Calculated properties

Within LAK, MnFePtNi in Pmmm (remark: doubtful: it includes the strain energy of another functional's geometry) is found to have a heat of formation of -0.36 eV atom⁻¹.

CaMgNF in No. 119 was studied in WC, where its theoretical lowest direct bandgap equals 0.886 eV.

Within vdW-DF2, CuSbS2 in R3m (at 8 GPa) (remark: doubtful: it relaxed to a cell whose proportions differ from the given one's by over 8%) is found to have a density of electronic states g(E) within roughly 0.2 eV on either side of the Fermi level of 0.537 states/eV per atom and an avg. Fermi velocity v_F of 4.219 10⁵ m/s.

Within PBEsol, a freestanding sheet of SbNbC2 (remark: doubtful) is found to have a conduction band minimum below the vacuum level of 5.12 eV.

Within PBE, TaNb2N3 in No. 187 is found to have a heat of formation of -1.36 eV atom⁻¹.

Within GFN1-xTB (tight binding), AlB5N4P2 in No. 8 (at 4 GPa) is found to have an atomic volume of 11.2 A^3/atom.

Within HSE06, Eu3CoO4 in No. 221 is found to have a theoretical band-gap energy of 0.00 eV.

Within PBE0@PBE, SrHfO3 in Pnma is found to have a theoretical lowest direct bandgap of 6.812 eV. Experiment gives SrHfO3 (Pnma) a band gap of 6.1 eV (film, spectroscopic ellipsometry).

Within PBEsol, 24R-SiC ((0001) biaxial strain, ε = -1%) is found to have an electron band mass of 0.47 m_0. Experimentally, unstrained SiC (phase not stated) has an electron mass of 0.6 m_e (mean value).

Al2SeS in No. 156 (ordered, space group P3m1, 0% unlike pairs) was studied in HSE06@PBE, where its theoretical band-gap energy equals 2.07 eV.

LiScCoH5 in P4/nmm (-3% biaxial strain in the (001) plane) was studied in WC, where its theoretical band-gap energy equals 0.27 eV.

FeNi5 in No. 164 (-2.4% strain applied along the [0001] axis) was studied in PBE, where its density of electronic states g(E) within roughly 0.2 eV on either side of the Fermi level equals 1.377 states/eV per atom, its electron spin polarization in an energy window around E_F equals -74.88 %, its largest local magnetic moment (spin contribution) equals 2.515 μ_B, its strain energy equals 6.629 meV per atom and its uniaxial stress (tension positive) equals -7.936 GPa.

In2MoO6 in No. 136 was studied in WC, where its heat of formation equals -1.73 eV atom⁻¹.

Cd2Zn3O5 in No. 119 was studied in PBE (remark: doubtful: it includes the strain energy of another functional's geometry), where its heat of formation equals -1.21 eV atom⁻¹.

Within PBEsol, VReS2Se2 in No. 156 is found to have a density of electronic states g(E) within roughly 0.2 eV on either side of the Fermi level of 0.898 states/eV per atom and a largest local magnetic moment (spin contribution) of 0.000 μ_B.

Rb5NaSe3 in No. 189 was studied in r²SCAN (remark: doubtful: it includes the strain energy of another functional's geometry), where its heat of formation equals -1.11 eV atom⁻¹.